Calculated properties

We ran PBEsol on tetragonal Sn₂STe [No. 123] (pressure: 1 GPa) and found that its volume is 28.3 Å³/atom.

When monoclinic Ga₃Al₅N₈ [No. 6] is calculated with PBEsol, the formation energy is -1.14 eV/atom.

When HfZr3CN3 [R3m] is calculated with PBEsol, the density of states within about 0.2 eV of the Fermi level is 0.304 states/eV per atom.

When an atomically thin sheet of FeS is calculated with PBEsol, the density of states within about 0.2 eV of the Fermi level is 0.500 states/eV per atom.

When trigonal In₃GaSe₂S₂ [No. 156] is calculated with PBE+D3(BJ), the volume is 26.5 Å³/atom.

We ran PET-OMAD-S (machine-learned potential) on trigonal TaNb₃N₄ [No. 156] and found that its volume is 10.6 Å³/atom.

When a sheet of ScSbSeTe2 is calculated with LDA (remark: doubtful), the electron affinity is 4.73 eV.

We ran PET-OMat-S (machine-learned potential) on orthorhombic Y₂Re₄GaGeC₂ [No. 38] and found that its formation energy is -0.28 eV/atom.

When Zr3Hf3N8 [R-3m] is calculated with PET-OMat-S (machine-learned potential), the lowest optical phonon at the zone centre (negative if imaginary) is 65.03 cm⁻¹.

When rhombohedral Li₂TaSbO₆ [No. 148] is calculated with PBE, the hole mass (harmonic mean over directions) is 2.224 m_e, the shear modulus (Hill average) is 103.4 GPa, the Young's modulus (Hill average) is 252.2 GPa, the elastic constant C11 is 273.6 GPa and the elastic constant C12 is 58.43 GPa.

When orthorhombic Ti₂NbVSi₈ [No. 21] is calculated with r²SCAN, the density of states within about 0.4 eV of the Fermi level is 0.295 states/eV per atom.

When cubic Ge₃N₄ [No. 220] is calculated with LDA, the calculated band gap is 2.15 eV.

When rhombohedral Ga₃AlO₆ [No. 146] (-3% (0001) biaxial strain) is calculated with MACE-MPA-0 (machine-learned potential), the volume is 9.3 Å³/atom.

We ran PET-OMat-S (machine-learned potential) on ZrNbMo2N4 [P2/m] (+0.75% biaxial strain in the (001) plane) and found that its volume is 11.0 Å³/atom.

We ran MS2 on SnGe3O8 [Immm] and found that its mean electron effective mass is 0.20 m_e.

We ran LDA on orthorhombic In₃Ga₂PAs₄ [No. 44] ([001]–[010] shear strain: +2.25%) and found that its energy relative to the unstrained cell is 1.725 meV/atom and its shear stress is 0.973 GPa.

We ran PBE on alpha-NaH2N [Fddd] (+3% uniaxial strain along [001]) and found that its mean electron effective mass is 0.45 m_e.

We ran LAK on rhombohedral Y₂Ni₂BiSb [No. 160] and found that its calculated band gap is 0.48 eV.

When 4H-ZnS (-0.75% (0001) biaxial strain) is calculated with PBEsol+U, the mean electron effective mass is 0.18 m_e. When unstrained ZnS (hexagonal (C6v)) is measured, the electron mass is 0.28 m_e (single crystal).

When FePtPdNi [P2/m] (+4.5% uniaxial strain along [100], other dimensions held) is calculated with LDA, the density of states within about 0.2 eV of the Fermi level is 1.183 states/eV per atom, the mean Fermi velocity is 2.820 10⁵ m/s, the spin polarisation near the Fermi level is -61.38 % and the largest spin moment on one atom is 2.957 μB.

When trigonal HfSSe [No. 156] (under uniaxial strain of +4.5% in the [0001] direction) is calculated with PBE+D3(BJ), the lowest optical phonon at the zone centre (negative if imaginary) is 105.0 cm⁻¹.

When tetragonal La₂RuGaO₆ [No. 123] is calculated with MACE-MPA-0 (machine-learned potential), the formation energy is -2.44 eV/atom.

When cubic ZrAs [No. 225] is calculated with PBEsol, the formation energy is -1.17 eV/atom.

When orthorhombic HGaO₂ [No. 62] (in the HScO₂ lattice) is calculated with PBE, the mean distance to the nearest neighbour is 1.494 Å and the mean distance from the Ga site to its 6 nearest neighbours is 2.107 Å.

When tetragonal LaNbO₄ [No. 115] (in the YNbO₄ lattice) is calculated with PBEsol, the calculated band gap is 1.19 eV. Measurements on unstrained LaNbO4 (monoclinic fergusonite, C2/c) find a band gap of 4.35 eV (powder, UV-vis diffuse reflectance).

We ran SevenNet-l3i5 (machine-learned potential) on orthorhombic GaAlP₂ [No. 26] (under uniaxial strain of +1.2% in the [001] direction) and found that its volume is 21.0 Å³/atom.

When cubic LuNi₄Sn [No. 216] (+0.5% (001) biaxial strain) is calculated with PBEsol, the volume is 13.7 Å³/atom. Measurements on unstrained LuNi4Sn (F-43m) find a volume of 14.18 Å³/atom (diffraction).

We ran PBEsol on orthorhombic Ca₂TiRuO₆ [No. 25] (remark: doubtful) and found that its spin polarisation near the Fermi level is 22.84 % and its largest spin moment on one atom is 0.441 μB.

When tetragonal Fe₂Co₆NiSi₃ [No. 139] (under uniaxial strain of +2% in the [100] direction) is calculated with PBEsol, the density of states within about 0.4 eV of the Fermi level is 0.904 states/eV per atom, the spin polarisation near the Fermi level is -44.94 %, the largest spin moment on one atom is 2.702 μB, the energy relative to the unstrained cell is 2.672 meV/atom and the uniaxial stress, positive in tension is 4.572 GPa.

We ran LDA on tetragonal ZnV₂O₄ [No. 141] (+2.4% strain along [110], no Poisson relaxation) and found that its density of states within about 0.4 eV of the Fermi level is 0.707 states/eV per atom and its largest spin moment on one atom is 1.485 μB. Measurements on unstrained ZnV2O4 (I41/amd) find an ordered moment of 0.65 μB (for V, 1.8 K, neutron powder diffraction).

We ran SCAN on orthorhombic Ta₃VSe₁₀ [No. 38] (remark: doubtful: it includes the strain energy of another functional's geometry) and found that its formation energy is -0.38 eV/atom.

When hexagonal LaCl3 [P63/m] is calculated with PET-MAD-S 1.6 (machine-learned potential), the lowest optical phonon at the zone centre (negative if imaginary) is 84.53 cm⁻¹.